formula; space group; system; functional; remark; result; experiment
Cu3BrI2; Imm2; -; r2SCAN; -; "hole eff. mass (directional harmonic avg.) 0.550 m_e; G_VRH 14.93 GPa; Hill Young's modulus EH 40.37 GPa; ν_VRH 0.351; isotropic aggregate VP 3.398 km/s"; -
Cd₆Zn₄SeSTe₈; P1, #1; +0.5% (001) biaxial strain; r2SCAN; -; "lattice parameter a 7.691 Å; b 8.901 Å; c lattice constant 9.883 Å; crystal density 5.561 g/cc; avg. NN distance rNN 2.610 Å; shortest S–X distance (X in the first shell) 2.354 Å"; -
Ge₂Si; P-62m, #189; -; MS-B86bl; -; ΔHf 0.4 eV per atom; -
Zr₅Si₂C₃; R-3m, #166; -; PET-MAD-S 1.6 (machine-learned potential); -; "G_VRH 81.77 GPa; Hill Young's modulus EH 209.0 GPa; C11 249.9 GPa; C12 112.5 GPa; C13 117.7 GPa; C33 217.7 GPa"; -
Hg5Se4Te; R3m; +3% biaxial strain in the (0001) plane; r2SCANh; -; calculated Eg (direct) 0.184 eV; -
AuNiP (gold nickel phosphide); P4/nmm, #129; -; PBEsol; without LO-TO splitting; ω_max(Γ) 343 cm⁻¹; -
gamma-nitrogen (N); -; -; CHGNet 0.3.0+D3(BJ) (machine-learned potential); -; volume 20 Å³ per atom; -
intermetallic NiCu₅; R32, #155; -; optB88-vdW; -; density of states within about 0.2 eV of the Fermi energy 0.408 states/eV per atom; -
S; P3₂21, #154; +1.5% (11-20) biaxial strain; r2SCAN+D3(BJ); doubtful; electron effective mass 0.60 m_e; -
CdLi₂STe; P3m1, #156; +3% (0001) biaxial strain; r2SCAN+SOC; -; electron effective mass 0.18 m_e; -
Sc₈TeS₃; I4mm, #107; -; MACE-MPA-0 (machine-learned potential); -; volume 22 Å³ per atom; -
K₄HgP₂ (potassium mercury phosphide); R-3m, #166; -; CHGNet 0.3.0 (machine-learned potential); -; volume 36 Å³ per atom; volume = 35.78 Å³/atom (diffraction)
BiS2; C2/m; at 1 GPa; PBEsol; -; electron effective mass 0.32 m_e; -
Ti2TaCo; Ama2; -; LDA; doubtful: it includes the strain energy of another functional's geometry; ΔHf -0.2 eV per atom; -
BaAuBiSe₃ (barium gold bismuth selenide); P2₁/m, #11; -; PET-OMat-S (machine-learned potential); -; ΔHf -0.8 eV per atom; -
ZnP₂ (zinc phosphide); Pna2₁, #33; under an applied pressure of 20 GPa; M05-2X; -; calculated energy gap 4.0 eV; ZnP2 (black modification (type 2)) at ambient pressure: band gap = 1.6 eV (single crystal, 2 K, from C exciton series, E parallel to c)
ZnMg₅Se₃Te₃; P3m1, #156; +0.75% (11-20) biaxial strain; HSE06; -; electron effective mass 0.19 m_e; -
InSiO₃; P-31m, #162; -1% [1-100] uniaxial strain; LDA; -; hole eff. mass (directional harmonic avg.) 1.001 m_e; -
AgCuC₈As₆; Cm, #8; -; GAM; doubtful: it includes the strain energy of another functional's geometry; ΔHf 0.7 eV per atom; -
SnInO4; I-4m2; -3.6% biaxial strain in the (110) plane, other dimensions held; r2SCAN; -; "density of states within about 0.2 eV of the Fermi energy 0.952 states/eV per atom; average in-plane stress (tensile positive) -11.05 GPa"; -
NbNi₂Si₃ (niobium nickel silicide); R3m, #160; -; PET-OMat-S (machine-learned potential); -; "C44 63.78 GPa; ν_VRH 0.318; isotropic aggregate VP 6.548 km/s; shear sound speed (polycrystalline) 3.384 km/s; Debye temperature from elastic constants 464.1 K"; -
MgCdZnHgS4; Pmm2; -; PBEsol; -; ΔHf -0.7 eV per atom; -
MoPt2; Immm; -; HSE06; -; volume 15 Å³ per atom; volume = 14.77 Å³/atom (diffraction)
SnIrF₆ (tin iridium fluoride); R-3, #148; constrained to the PbIrF₆ lattice; LDA; -; net magnetization 0.0 μB per atom; -
intermetallic RuPt₄Zn; P4/mmm, #123; -; HSE06; -; ΔHf -0.3 eV per atom; -
r-BN; -; sheared by +4.5% between the [1-100] and [11-20] axes; AK13; -; electron effective mass 0.63 m_e; -
Al₇N₂P₂Sb₃; R3m, #160; -; PBEsol; -; density of states within about 0.4 eV of the Fermi energy 0.193 states/eV per atom; -
Pb₂SnMgTe₄ (lead tin magnesium telluride); R-3m, #166; -; SevenNet-0 (machine-learned potential); -; ΔHf -0.5 eV per atom; -
LaInHgS₃ (lanthanum indium mercury sulfide); Cmcm, #63; -1% [100] uniaxial strain; r2SCAN; -; "maximum first-shell In–neighbour separation r_max 3.204 Å; average transverse strain 0.270 %"; -
BaGe3O4; P-62c; -; WC; -; hole eff. mass (directional harmonic avg.) 0.771 m_e; -
AgCNS; C2/c; +4.5% shear strain between [100] and [010]; r2SCAN; -; electron effective mass 0.71 m_e; -
Li2Ga2SiS6; Cc; -; SOGGA; -; hole eff. mass (directional harmonic avg.) 0.926 m_e; -